First-principles data

Crystal; Symmetry; System; Method; Remark; Result; measured
Zn2GaSc3O8; Cm; -; DFT (PBE); -; enthalpy of formation -2.58 eV/atom; -
LiScCu2O4; P4/mmm; -; SevenNet-l3i5 (machine-learned potential); -; mean atomic volume 10.4 Å^3/atom; -
Cu2S; Pn-3m; -3% biaxial strain in the (001) plane; DFT-LDA; -; "strain energy -0.050 meV per atom; average in-plane stress (tensile positive) -0.002 GPa"; -
Mo2SeTe3; P21/m; +1.12% shear strain between [001] and [010]; rev-vdW-DF2; -; "density of states N(E) averaged over approximately EF ± 0.4 eV 0.365 states/eV per atom; strain energy 0.185 meV per atom; tangential stress 0.217 GPa"; -
Sr2BiNbO6; P4/mmm; -; LAK; doubtful; CBM effective mass 2.20 mₑ; -
rutile (TiO2); -; -; DFT (PBEsol); -; "elastic modulus C33 497.3 GPa; elastic modulus C44 119.1 GPa; ν_VRH 0.291"; C33 = 484 GPa (single crystal, 300 K), C44 = 124.43 GPa (rutile, single crystal, 298 K), Poisson's ratio = 0.281 (rutile, single crystal, 298 K, Hill average from single-crystal constants, Brillouin scattering)
AuVO2; R-3m; spins ferromagnetic; HSE06 hybrid DFT; -; largest single-site spin moment (m_max) 0.868 μ_B; -
CaSrSn2O6; P4/mmm; at p = 4 GPa; DFT (PBEsol); -; "unit cell dimension a 5.674 Å; cell parameter along the c axis 4.010 Å; mass density 5.930 g cm⁻³; ⟨dNN⟩ 2.170 Å; shortest Sn–neighbor distance in the first coordination shell 2.005 Å; maximum first-shell bond length around tin 2.006 Å"; -